First-principles data

When Ti3Co2NiSi3 (Amm2) is calculated with r2SCAN, the calculated energy gap is 0.00 eV.
We ran vdW-DF2 on a 2D sheet of AlFeP2S6 and found that its calculated energy gap is 0.00 eV.
Measurements on bulk SrPd2As2 (I4/mmm) find a band gap of 0 eV (a metal, no gap). We ran PBEsol on a SrPd2As2(100) slab (#129) (4.4 Å slab) and found that its calculated energy gap is 0.00 eV.
When a LaYO3(11-20) slab (#156) (5.7 Å slab) is calculated with PBE, the calculated energy gap is 2.43 eV.
As measured, bulk SnSe2 (P-3m1) has a band gap of 1.02 eV. When a 2D sheet of 1T-SnSe2 (#164) (layer count 5) is calculated with RPBE+D3, the calculated energy gap is 0.55 eV.
When Li2NbBiO6 (R-3) is calculated with HSE06@PBE, the calculated energy gap is 2.99 eV.
In the lab, BAs (zincblende, F-43m) shows a band gap of 1.82 eV. We ran HSE06@PBE on BAs (#187) and found that its calculated energy gap is 0.90 eV.
We ran PBE on MoAu (#166) and found that its calculated energy gap is 0.00 eV.
We ran PBE0@PBE on a Mg4PBr5(10-10) slab (#189) (20.4 Å slab) and found that its calculated energy gap is 3.77 eV.
We ran PBEsol on an InAl2N2As(11-20) slab (#156) (7.0 Å slab) (remark: doubtful: the gap is so narrow that the bands may be crossed or inverted) and found that its calculated energy gap is 0.13 eV.
Experimentally, Mg0.25Zn0.75O (alloy, wurtzite, P63mc) has a band gap of 3.8 eV (film, 300 K, optical absorption). We ran WC on MgZn3O4 (#221) and found that its calculated energy gap is 1.26 eV.
When bulk SiO2 (phase not stated) is measured, the band gap is 9.1 eV (298 K). When the (001) surface of moganite (SiO2) (#15) (10.3 Å slab) is calculated with HSE06@PBE, the calculated energy gap is 3.97 eV.
We ran HSE06@PBE on an α-NaS(10-10) slab (#189) (11.1 Å slab) and found that its calculated energy gap is 1.44 eV.
When a film with its surfaces parallel to the (10-10) planes of TaNb2N3 (~7 Å thick ({11-20} of the parent hexagonal lattice), outermost N replaced by P) is calculated with PBE, the calculated energy gap is 0.00 eV.
As measured, bulk GaAs (zincblende, F-43m) has a band gap of 1.43 eV. When the (11-20) surface of wurtzite GaAs (P63mc) (8.0 Å film) is calculated with WC, the calculated energy gap is 1.47 eV.
In the lab, bulk LiF (Fm-3m) shows a band gap of 14.2 eV. When a rocksalt LiF(001) slab (10.0 Å slab) is calculated with PBE, the calculated energy gap is 7.08 eV.